Simulation summary

| compound | symmetry | case | theory | remark | result | observed |
|---|---|---|---|---|---|---|
| MgCdFe₂Ti₂(PO₄)₆ | R3, no. 146 | - | r2SCAN+U | - | shear modulus G 61 GPa; modulus of elasticity in tension 158 GPa | - |
| Sc3AlN2 | P63/mmc | (0001) surface | r2SCAN+rVV10 | - | surface energy σ 1.99 J m-2 | - |
| Ba4Pt3O9 | P1 | - | HSE06 | - | total magnetic moment per atom 0.00 μB/atom | - |
| HoAgSe₂ | P2₁2₁2₁, no. 19 | - | r2SCAN+rVV10 | - | D_calc 7.43 g/cm³; energy relative to competing phases 12 meV atom⁻¹ | density 7.17 g/cm³ (orthorhombic, AgErSe2 type, X-ray) |
| Sc₃TiN₄ | Cmmm, no. 65 | B at an interstitial site | r²SCAN | - | binding energy Eb of one inserted B atom -3.36 eV; change in cell volume induced by one extra boron atom 9.6 Å^3; M_tot(host cell + one B atom) − M_tot(host cell) 0.00 Bohr magnetons | - |
| LiIn₃As₂S₂ | P4̄m2, no. 115 | - | r²SCAN | - | volume 25.5 Å^3/atom | - |
| Sn₅Te₆ | C2/m, no. 12 | (110)-oriented surface | r²SCAN | - | work function φ 4.73 eV | - |
| Ba₆Sc₂Al₄O₁₅ | P2/c, no. 13 | - | r²SCAN | - | shear modulus G 63 GPa; modulus of elasticity in tension 159 GPa | - |
| SrCaSb | I4/mmm | - | r2SCAN+rVV10 | - | shear modulus G 28 GPa; modulus of elasticity in tension 67 GPa | - |
| PuIn₇ | Fm3̄m, no. 225 | (111)-oriented surface | r²SCAN | - | non-dissociative CH₄ adsorption energy with the r2SCAN functional -0.27 eV | - |
| Ga₈As₇N | F4̄3m, no. 216 | (110)-oriented surface | RPBE | - | hydrogen adsorption energy calculated with the RPBE functional -0.59 eV | - |
| Cu2AlBS4 | I-4 | - | r²SCAN | no self-trapped carrier was found | hole self-trapping energy 0.00 eV | - |
| YIr₃ | R3̄m, no. 166 | (011̄8)-oriented surface | r²SCAN | - | surface energy σ 2.11 J m-2 | - |
| Hf24VGe15 | Imm2 | - | r²SCAN | - | total magnetic moment per atom 0.04 μB/atom | - |
| CeRu4Sb12 | Im-3 | - | r²SCAN | - | total magnetic moment per atom 0.00 μB/atom | - |
| CdAlSbS | Pna2₁, no. 33 | - | r²SCAN | - | shear modulus G 22 GPa; modulus of elasticity in tension 59 GPa | - |
| rock-salt ZnO | Fm3̄m, no. 225 | Be at an interstitial site | a hydrogen-like model (on r2SCAN's band mass) | a hydrogen-like estimate | donor ionization energy ΔED from the conduction band edge 0.01 eV; depth of the defect's deepest level from the nearer band edge 0.02 eV | - |
| CaMgP₂Se₆ | R3, no. 146 | - | the study of doping limits (r2SCAN+rVV10, against HSE06's band edges) | - | upper limit of the Fermi level under n-type doping, measured down from the CBM 0.87 eV; E_pin(p-type) − E_VBM 0.38 eV | - |
| YTiNbO₆ | Pna2₁, no. 33 | - | r2SCAN+U | - | total magnetic moment per atom 0.00 μB/atom | - |
| BaMg2Bi2 | P-3m1 | - | r²SCAN | - | volume 34.3 Å^3/atom | volume 33.63 Å³/atom (diffraction) |
| Cr3S4-type FeTi₂S₄ | C2/m, no. 12 | (100)-oriented surface | r²SCAN | - | non-dissociative H₂ adsorption energy with the r2SCAN functional -0.44 eV | - |
| Fe₂Ir₃ | R3̄m, no. 166 | single indium impurity atom | r²SCAN | - | In solution energy E_sol 0.23 eV; E_sol(In) at the solubility limit 0.64 eV; volume change per In solute atom 6.6 Å^3 | - |
| Ni3Pt4 | R3 | - | r²SCAN | - | E_form -0.08 eV atom⁻¹ | - |
| Sn8O8(TeO4)(SO4)7 | C2 | carriers: electrons | HSE06 with spin-orbit coupling where it matters, over all directions | - | effective mass of electrons 0.94 m₀ | - |